Mg6AgIn3 (P21/m), (31-1) surface by r²SCAN → work function Φ 3.9 eV
Hg8Zn3RuTe12 (#1), (001)-oriented surface by r2SCAN+rVV10 → E_surf 0.4 J m⁻²
half-Heusler ScNiSb by HSE → theoretical Eg (direct) 1.57 eV, theoretical band gap in the presence of spin-orbit coupling 0.35 eV [experiment: band gap 0.38 eV (Arrhenius fit of resistivity)]
BaAgSF (P4/nmm) by r2SCAN+rVV10 → incompressibility 62 GPa
AuI (P42/ncm) by r2SCAN+rVV10 → density 8.43 g cm⁻³, energy above the lowest-energy combination of other phases 4 meV/atom, atomisation energy per atom 2.66 eV atom⁻¹ [experiment: density 8.25 g/cm³ (293 K, pycnometry), cohesive energy 501 kJ/mol (heats of formation)]
TaRu5 (#189) by r²SCAN → net spin moment 0.0 μB/atom
Cs2SiB4O9 (C2) by r²SCAN → enthalpy of formation -2.7 eV atom⁻¹
Ni2CrS4 (Imma) by r²SCAN → density 4.42 g cm⁻³, energy above the lowest-energy combination of other phases 20 meV/atom, atomisation energy per atom 4.17 eV atom⁻¹, D(EF) 0.36 per eV per atom